Compound, Space group, System, Theory, Remark, Result, expt.
Ba2CdIn2O6, C2/m, -, MACE-MPA-0 (machine-learned potential), -, frequency of the lowest Γ-point optical mode (negative values denote imaginary frequencies) -88.31 cm^-1, -
Cs2LiAlH6, P-3m1, -, DFT-LDA, -, calculated Eg 2.3 eV, -
Sc2Ni2Si, Immm, (001)-plane biaxial strain: -0.75%, r2SCAN meta-GGA, -, DOS near EF (about ±0.2 eV) 0.745 states/eV per atom; E_strained − E_unstrained 1.459 meV atom⁻¹; mean in-plane stress σ∥ (positive = tensile) -1.997 GPa, -
La4SiSeS2, P2/m, -, DFT (PBEsol), -, ΔHf -1.8 eV/atom, -
SrMgCu2Zn2, P-3m1, -, r2SCAN meta-GGA, -, DOS near EF (about ±0.2 eV) 0.428 states/eV per atom, -
HfTiNbSn, P4mm, -, HSE06 hybrid DFT, -, mean atomic volume 19 Å3/atom, -
Lu2AgSn, Fm-3m, on the lattice of Y2AgSn, rev-vdW-DF2, -, DOS near EF (about ±0.2 eV) 1.008 states/eV per atom; average band velocity magnitude at EF 3.355 10⁵ m/s, -
CuSiO3, Pmma, -1.5% uniaxial strain along [010], LC-ωPBE, not the ground state, calculated Eg 9.0 eV, "unstrained CuSiO3 (dehydrated dioptase, R-3): band gap = 3.52 eV (powder, 300 K, UV-VIS reflectance)"
In2P2S2Te5Se, P1, -0.5% axial strain in the [010] direction, HSE06 hybrid DFT, -, calculated Eg 1.4 eV, -
MgLa2TlN, P4/mmm, -, SevenNet-l3i5 (machine-learned potential), -, K0 70 GPa, -
Al4BAs3Sb2, R3m, -, PBE0, -, calculated Eg 0.5 eV, -
V8Rh, I4/mmm, -1.2% uniaxial strain along [001], r2SCAN meta-GGA, -, mean atomic volume 13 Å3/atom, -